DFT (PBE) predicts that the ordered PtGe$_{0.5}$Si$_{0.5}$ (010) surface [No. 26] (thickness t = 18.3 Å) has an E$_{vac}$ − E$_{F}$ of 4.6 eV.
PET-OMat-S+D3(BJ) (machine-learned potential) predicts that a neutral germanium-site vacancy (V$_{\mathrm{Ge}}$) in ordered Ge$_{1.5}$Si$_{1.5}$N$_{4}$ [No. 146] (28 atoms per supercell, pure elements as reference) has a defect formation enthalpy ΔH$_{f}$ of 8.2 eV.
SevenNet-l3i5 (machine-learned potential) predicts that RhCoAl$_{2}$ [No. 123] has a lowest zone-centre optic mode frequency (negative when imaginary) of 131.9 cm⁻¹.
DFT (LDA) gives B$_{2}$NP [No. 160] an average high-frequency dielectric constant of 7.672 and a static refractive index n(0) averaged over directions of 2.770.
DFT (PBE) predicts that the HfZrVN$_{3}$ (11$\bar{2}$0) surface [No. 156] (thickness t = 7.9 Å) (remark: doubtful) has a computed band gap E$_{g}$ of 0.0 eV.
DFT (PBE) gives the Rb$_{2}$SnF$_{6}$ (10$\bar{1}$0) surface [No. 164] (thickness t = 21.4 Å) an average distance from each atom to its closest neighbor of 2.223 angstrom, a film thickness (nucleus to nucleus) of 19.49 angstrom and a shortest interatomic contact of 1.993 angstrom.
DFT (PBEsol) predicts that the face-centered cubic Ni (110) surface (thickness t = 9.8 Å) has a DOS at E$_{F}$ of 1.714 states/eV per atom, a DOS spin polarization near E$_{F}$ of -81.90 % and a maximum site-projected spin moment of 0.778 μB.
DFT (r2SCAN) gives the (010) surface of TiVO4 [Cmmm] (6.6 Å film) a maximum site-projected spin moment of 1.085 μB.
AM05 predicts that the (100) surface of Ti2CSi [P21/m] (14.0 Å film) has a density of states within about 0.2 eV of the Fermi energy of 0.636 states/eV per atom.
DFT (PBEsol) gives the (100) surface of Li2GeO3 [Cmc21] (14.4 Å film) a computed band gap E$_{g}$ of 3.7 eV. When bulk Li2GeO3 (Cmc21) is measured, the optical gap is 6.0 eV.
PW91 gives Y2Hf2ZrTi3 [Fmm2] a computed band gap E$_{g}$ of 0.0 eV.
DFT (PBEsol) gives the (110) surface of IrNiSi2 [Pmm2] (4.5 Å film) a density of states within about 0.2 eV of the Fermi energy of 0.551 states/eV per atom.
DFT (PBE) predicts that the NbVN$_{2}$ (11$\bar{2}$0) surface [No. 156] (thickness t = 7.8 Å) has a density of states within about 0.2 eV of the Fermi energy of 0.560 states/eV per atom.
DFT (r2SCAN) gives CdInGaS4 [Ama2] a formation energy of -0.8 eV/atom.
PBE+D3 predicts that a substitutional sulfur impurity at the nitrogen site (S$_{\mathrm{N}}$) (next to 3 Ge and 1 Zn) in ZnGeN$_{2}$ [No. 160] (site fraction 1/14) (remark: doubtful: it includes the strain energy of another functional's geometry) has a ΔE$_{sub}$ of 0.9 eV.
PBE0 gives In$_{6}$AlGaTe$_{8}$ [No. 38] (remark: doubtful: it includes the strain energy of another functional's geometry) a mixing enthalpy with respect to Cmcm In$_{3}$GaTe$_{4}$ and Cmcm In$_{3}$AlTe$_{4}$ of 0.079 meV per atom.